Simulation summary

## LuScSi2O7 [C2]
DFT (PBEsol) results
volume per atom: 12.0 Å^3/atom

## CsRb2TlCl6 [R3]
HSE06 hybrid DFT results
remark: doubtful
harmonic average of the effective mass of holes over crystal directions: 2.669 m₀

## half-Heusler TiIrSb [F-43m], +1.2% uniaxial strain along [110]
DFT (PBEsol) results
calculated band-gap energy: 0.76 eV
lab value: unstrained TiIrSb (F-43m): optical gap 2.4 eV (diffuse reflectance)

## BaPdO3 [P63/mmc]
WC results
E_form: -1.71 eV/atom

## Pd5Ge2Si3 [P4/mmm], on the lattice of Ru5Ge2Si3
DFT (PBEsol) results
ρ(300 K): 12.1 micro-ohm cm

## InGaB2N4 [I-42m]
PET-OMAD-S (machine-learned potential) results
elastic tensor component C44: 140.9 GPa
Hill-averaged Poisson ratio: 0.259
Vickers hardness HV from an empirical formula: 20.05 GPa
polycrystalline longitudinal sound velocity: 8.285 km/s
vt (polycrystal): 4.722 km/s
elastic Debye temperature θD: 747.3 K

## BaSrAg2P2 [No. 164], biaxial ε∥ = -3.6%, (0001) plane
PBEsol+SOC results
volume per atom: 22.8 Å^3/atom

## TiSn3Se8 [No. 10], under uniaxial strain of +1.2% in the [100] direction
r2SCAN meta-GGA results
DOS near EF (about ±0.4 eV): 0.238 states/eV per atom

## MgNi5 [No. 65]
HSE06 hybrid DFT results
remark: doubtful
E_form: -0.10 eV/atom

## Ru3AgCu2 [No. 123]
PET-OMAD-S (machine-learned potential) results
lowest zone-center optical phonon frequency (negative if imaginary): 70.36 cm^-1

## NaLi2BiBr6 [R-3]
HSE06 hybrid DFT results
calculated lowest direct band-gap energy E_dir: 4.335 eV

## InGa4Sb5 [No. 160], (0001) biaxial strain, ε∥ = +2.4%, ε⊥ = 0
CHGNet 0.3.0 (machine-learned potential) results
lowest zone-center optical phonon frequency (negative if imaginary): 11.78 cm^-1